Simulation summary

Task: estimate the HSE06 hybrid DFT result for tetragonal InPd$_{3}$Zn$_{2}$ (No. 123) (-3.6% axial strain in the [100] direction).
Answer: near-Fermi-level density of states (DOS, window half-width ≈ 0.2 eV) 0.209 states/eV per atom

Task: estimate the r²SCAN+D3(BJ) result for hexagonal nitrogen (No. 194) (P = 1 GPa).
Answer: median photon energy hν for optical transitions 11.81 eV

Q: What does r2SCAN meta-GGA give for rhombohedral calcium hafnium sulfide (No. 148)?
A: The mean atomic volume is 24 Å³ per atom.

Measurements on BaPuO3 (Pnma) find a volume of 16.84 Å³/atom (diffraction).
Q: What does r2SCAN meta-GGA give for cubic barium plutonate?
A: The mean atomic volume is 17 Å³ per atom.

Task: estimate the vdW-DF result for Al2NiCu2 (I4/mmm).
Answer: near-Fermi-level density of states (DOS, window half-width ≈ 0.2 eV) 0.295 states/eV per atom

Q: What does rev-vdW-DF2 give for hexagonal barium oxide (No. 186) (remark: doubtful: the cell is unstable against strain in DFT)?
A: The C11 is 69.17 GPa, the C12 is 75.37 GPa, the C13 is 23.01 GPa, the C33 is 59.03 GPa and the C44 is 20.01 GPa.

Q: What does optPBE-vdW give for rhombohedral N$_{5}$SiZr$_{4}$ (No. 166) (P = 4 GPa)?
A: The computed E$_{gap}$ is 0.0 eV.

Task: estimate the evGW0@r²SCAN result for orthorhombic AlAsGaP (No. 25) (P = 3 GPa).
Answer: computed smallest direct gap 2.172 eV

Q: What does r²SCAN+rVV10 give for tetragonal Cu$_{6}$InV (No. 123) (remark: not the ground state)?
A: The mean atomic volume is 13 Å³ per atom.

Q: What does r2SCAN meta-GGA give for orthorhombic B$_{6}$InN$_{4}$P$_{3}$ (No. 44)?
A: The mean atomic volume is 10 Å³ per atom.

Task: estimate the PBE0-1/3 result for tetragonal AsAu$_{2}$GaSe$_{4}$ (No. 82).
Answer: computed smallest direct gap 2.363 eV and median photon energy hν for optical transitions 4.300 eV

Task: estimate the HSEsol result for monoclinic CaI$_{4}$K$_{2}$ (No. 12) (cell parameters taken from CaTl$_{2}$I$_{4}$).
Answer: computed smallest direct gap 4.554 eV

Q: What does r2SCAN meta-GGA give for C18H16Cl2N4Pd (P-1) (at 1.5 GPa) (remark: doubtful)?
A: The reciprocal of the direction-averaged inverse hole effective mass is 5.726 mₑ.

Q: What does r2SCAN meta-GGA give for hexagonal Fe$_{6}$GaGe (No. 187) (-3% isotropic strain within the (0001) plane)?
A: The lattice strain perpendicular to the (0001) planes is 1.542 %.

Task: estimate the AM05 result for orthorhombic Cu$_{3}$Ni$_{2}$ (No. 71) (+2% isotropic strain within the (100) plane).
Answer: net magnetic moment μ 0.1 μ_B/atom

Q: What does DFT (PBEsol) give for rhombohedral barium chromate(V) (No. 166) (+2.25% biaxial strain parallel to (10-10), zero out-of-plane strain)?
A: The net magnetic moment μ is 0.2 μ_B/atom.

Task: estimate the N12 result for Ru₄Co₂MnNi intermetallic (Amm2) (remark: doubtful).
Answer: net magnetic moment μ 0.2 μ_B/atom

Task: estimate the DFT (PBEsol) result for rhombohedral CdMgSeTe (No. 160).
Answer: reciprocal of the direction-averaged inverse hole effective mass 0.246 mₑ, Hill-averaged shear modulus G$_{H}$ 13.96 GPa, Hill-averaged Young's modulus 37.77 GPa, C11 67.62 GPa and C12 34.32 GPa

Q: What does LAK give for orthorhombic O$_{3}$Pb$_{2}$Pd (No. 71) (remark: doubtful: it includes the strain energy of another functional's geometry)?
A: The enthalpy of formation is -1.1 eV/atom.

Q: What does r2SCAN meta-GGA give for tetragonal Co$_{2}$Ge$_{2}$Y (No. 139)?
A: The mean atomic volume is 16 Å³ per atom.

Q: What does AM05 give for B11 AuTi (No. 129) (-1.5% isotropic strain within the (110) plane)?
A: The near-Fermi-level density of states (DOS, window half-width ≈ 0.2 eV) is 0.503 states/eV per atom, the Fermi-surface average of v$_{F}$ is 4.064 10⁵ m/s, the strain energy per atom is 8.190 meV/atom and the ⟨σ$_{∥}$⟩ (tension positive) is -5.530 GPa.

Q: What does DFT (PBEsol) give for NaAlSiO4 (I-4)?
A: The computed smallest direct gap is 4.881 eV.

Q: What does DFT (PBEsol) give for orthorhombic Ba$_{4}$I$_{5}$Sb (No. 71)?
A: The CBM effective mass is 0.42 mₑ.

Q: What does SevenNet-l3i5 (machine-learned potential) give for ordered ZnSe₀.₂₅S₀.₂₅Te₀.₅ (I4̄, no. 82)?
A: The C44 is 28.88 GPa, the Voigt-Reuss-Hill Poisson ratio ν$_{VRH}$ is 0.334, the isotropic aggregate V$_{P}$ is 3.952 km/s, the isotropic aggregate V$_{S}$ is 1.972 km/s and the Debye temperature Θ$_{D}$ from the average sound velocity is 223.9 K.

Q: What does DFT-LDA give for orthorhombic As$_{4}$HfNbTi$_{4}$Zr$_{2}$ (No. 38)?
A: The near-Fermi-level density of states (DOS, window half-width ≈ 0.4 eV) is 0.649 states/eV per atom.

Task: estimate the DFT (PBEsol) result for tetragonal F$_{6}$In$_{2}$MoNa (No. 123) (ordering with P4/mmm symmetry, 33% of pairs unlike).
Answer: net magnetic moment μ 0.3 μ_B/atom

Task: estimate the r2SCAN meta-GGA result for wurtzite-derived N$_{3}$PZn$_{2}$.
Answer: mean atomic volume 10 Å³ per atom

Task: estimate the SevenNet-l3i5 (machine-learned potential) result for Pd3Ni3GeSi5 (P4mm) (-1.2% uniaxial strain along [110]) (remark: doubtful: it relaxed to a cell whose proportions differ from the given one's by over 8%).
Answer: mean atomic volume 13 Å³ per atom

Q: What does r²SCAN+D3(BJ) give for trigonal BrHILu (No. 164) (ordering with P-3m1 symmetry, 25% of pairs unlike)?
A: The total energy minus that of the P-3m1 configuration in which 10% of pairs are unlike is 0.140 meV/atom.

Task: estimate the r2SCAN meta-GGA result for rhombohedral Hg$_{3}$Mg$_{2}$Te$_{7}$Zn$_{2}$ (No. 160) (-2.25% isotropic strain within the (10-10) plane).
Answer: lattice strain perpendicular to the (10-10) planes 2.215 %

Task: estimate the DFT (PBEsol) result for monoclinic Co$_{2}$Ni (No. 12).
Answer: net magnetic moment μ 1.3 μ_B/atom

Task: estimate the DFT-LDA result for Ag4Ru5 (I4/mmm).
Answer: near-Fermi-level density of states (DOS, window half-width ≈ 0.2 eV) 0.880 states/eV per atom